MgPdHg (P3̄m1) was studied in r²SCAN, where its net magnetic moment equals 0.0 μB/atom.

K₃CoF₆ (C2/c) was studied in r2SCAN+U, where its volume equals 15 Å³/atom.

Within r2SCAN+rVV10, NiV₂Br₆ (R3̄) is found to have a volume of 25 Å³/atom.

Within r2SCAN+U, CeThBr7 (R3m) is found to have a density of 5.22 g/cm³ and an energy above competing phases of 85 meV/atom.

Within r²SCAN, K2BaPo2 (C2/m) is found to have a volume of 50 Å³/atom.

KCuMoS₄ (I4̄) was studied in an optimally tuned hybrid (PBE-based), where its tuned share of exact exchange at short range equals 19.0 % and its spread of the Wannier function that it's tuned on equals 2.42 Å².

Within r2SCAN+U, FeP₂O₇ (C2) is found to have a largest atomic moment of 4.01 μB and a magnetisation of 0.00 T.

Within the Bethe-Salpeter equation for an X-ray absorption spectrum (on r2SCAN's bands), K₃P (P6₃/mmc) (element: P) is found to have a cross-section at the first peak of the P K edge by the Bethe-Salpeter equation of 0.190 Mb.

Within PBEsol with Hubbard-I f levels, YbHO (F-43m) is found to have a computed gap in the Hubbard-I limit, where it is zero or a 4f level sets it of 3.3 eV.

quadruple perovskite CaCu₃Ru₄O₁₂ was studied in r²SCAN, where its volume equals 10 Å³/atom. In the lab, it shows a volume of 10.25 Å³/atom (diffraction).

Within r²SCAN, Li₃TlP₂ (I4̄2d) is found to have a formation energy of -0.5 eV/atom.

Within r2SCAN+rVV10, Bi (I4₁/acd) is found to have a formation energy of 0.1 eV/atom.